Computed values

With HSE06 hybrid DFT, we obtain for Ni8Sn (I4/mmm) (+3% biaxial strain in the (001) plane, other dimensions held) (remark: doubtful: it relaxed to a cell whose proportions differ from the given one's by over 8%) a net magnetic moment μ of 0.61 μB per atom.
Calculations on La$_{3}$YO (Pm$\bar{3}$m) with DFT (PBEsol) yield a mean atomic volume of 26.4 Å³/atom.
Calculations on MgScNi (I4mm) with DFT-LDA yield a density of states within about 0.2 eV of the Fermi energy of 0.594 states/eV per atom and an average Fermi velocity of 4.344 10⁵ m/s.
With r2SCANh, we obtain for Ga$_{2}$Al$_{2}$P$_{3}$As (P3m1) a computed smallest direct gap of 2.148 eV.
With GLLB-SC, we obtain for Ga$_{3}$AlP$_{4}$ (P$\bar{4}$3m) a computed smallest direct gap of 2.679 eV.
Calculations on HfZrMoN$_{2}$ (R3m) with MS0 yield a mean atomic volume of 12.9 Å³/atom.
Calculations on BaPbSe$_{2}$ (P6$_{3}$/mmc) with HSE12+SOC yield a C13 of 31.04 GPa, a C33 of 81.03 GPa, a C44 of 29.89 GPa, a polycrystalline Poisson's ratio ν (Hill average) of 0.276, a longitudinal wave speed c$_{L}$ in a polycrystal of 3.413 km/s and a speed of sound (shear waves, polycrystal) of 1.899 km/s.
With r2SCAN+SOC, we obtain for Mo$_{5}$W$_{3}$ (P4/mmm) (lattice parameters set to Ta$_{5}$W$_{3}$ values) a computed band gap of 0.00 eV.
With r2SCAN+D3(BJ), we obtain for SnGeO$_{4}$ (I4$_{1}$md) (remark: doubtful: it includes the strain energy of another functional's geometry) a heat of formation of -1.85 eV per atom.
Experiment gives InPO4 (orthorhombic, Cmcm) a band gap of 4.5 eV. Calculations on indium orthophosphate (I4$_{1}$/amd) with mBJ yield a computed band gap of 5.42 eV.
Calculations on Na$_{2}$MgZnSb$_{2}$ (P$\bar{4}$m2) with HSE06 hybrid DFT yield a computed band gap of 1.04 eV.
With DFT (PBEsol), we obtain for HfAuIn (F$\bar{4}$3m) a computed smallest direct gap of 0.766 eV.
With HSE06 hybrid DFT, we obtain for Cu$_{2}$CdSiSe$_{2}$Te$_{2}$ (C2) a mean Cu–neighbor distance (4 nearest neighbors) of 2.523 Å.
With DFT (PBEsol), we obtain for Na$_{2}$AgPoF (P4/mmm) a mean atomic volume of 20.5 Å³/atom.
With rMS-RPBEl, we obtain for NiAu (P4/nmm) (at 2 GPa) a density of states within about 0.2 eV of the Fermi energy of 0.696 states/eV per atom, an average Fermi velocity of 3.512 10⁵ m/s, a near-E$_{F}$ spin polarization of -58.34 % and a highest spin moment of any atom of 0.676 μ_B.
With rVV10, we obtain for Cu$_{2}$TiSnO$_{6}$ (Pmm2) (remark: not the ground state) a net magnetic moment μ of 0.19 μB per atom.
With MACE-MPA-0 (machine-learned potential), we obtain for CsNaTiO$_{3}$ (Cmcm) a heat of formation of -2.54 eV per atom.
With SevenNet-l3i5 (machine-learned potential), we obtain for Ag$_{2}$CuGeS$_{4}$ (I$\bar{4}$) (remark: without LO-TO splitting) a highest-frequency Γ mode without LO–TO splitting of 331 cm⁻¹.
Calculations on Sn5STe4 (C2/m) (on the lattice of Pb5STe4) with optPBE-vdW yield a computed band gap of 0.15 eV.
With r2SCAN+rVV10, we obtain for Mo4ZnInC2 (P-6m2) a mean atomic volume of 13.8 Å³/atom.
Calculations on ZnSb2 (Immm) with DFT-LDA yield a computed band gap of 0.00 eV.
Calculations on InAl$_{3}$PAs$_{3}$ (Pmm2) (at 4 GPa) with r2SCAN meta-GGA yield a longest As–neighbour distance in the first coordination sphere of 2.565 Å and a change in cell volume of -4.729 %.
Calculations on double perovskite MgLa$_{2}$GeO$_{6}$ with r2SCAN meta-GGA (remark: without LO-TO splitting) yield a highest-frequency Γ mode without LO–TO splitting of 725 cm⁻¹.
Calculations on SnSi$_{3}$O$_{8}$ (C2/m) with DFT-LDA yield a mean atomic volume of 8.7 Å³/atom.
With r2SCAN meta-GGA, we obtain for Ga$_{2}$AlP$_{3}$ (I$\bar{4}$m2) (at 4.5 GPa) a computed smallest direct gap of 2.030 eV.
Calculations on SrYGa (P4/nmm) with MS-B86bl (remark: doubtful: it includes the strain energy of another functional's geometry) yield a heat of formation of -0.34 eV per atom.
In the lab, SrBr2 (P4/n) shows a formation enthalpy of -717.6 kJ/mol (298 K). With r2SCAN+D3(BJ), we obtain for strontium dibromide (Pnma) a heat of formation of -2.63 eV per atom.
Calculations on AgInSe2 (R3m) with TASK yield a density of states within about 0.2 eV of the Fermi energy of 0.117 states/eV per atom.
With DFT (PBEsol), we obtain for HfIrGa (F$\bar{4}$3m) a heat of formation of -0.60 eV per atom.
When Rh2CuSn (Fm-3m) is measured, the volume is 14.51 Å³/atom (diffraction). Calculations on Rh$_{2}$CuSn (P4/mmm) with r2SCAN-L yield a mean atomic volume of 15.0 Å³/atom.
Calculations on Y$_{2}$GaSi (Pm) with r2SCAN meta-GGA yield a volumetric mass density of 5.016 g/cc, an average nearest-neighbour interatomic distance of 2.777 Å, a mean Ga–neighbor distance (2 nearest neighbors) of 2.546 Å and a mean Si–neighbor distance (2 nearest neighbors) of 2.546 Å.
Calculations on Ga3AlP2Sb2 (Cmm2) (+4.5% uniaxial strain along [001]) with r2SCAN meta-GGA yield a computed band gap of 0.43 eV.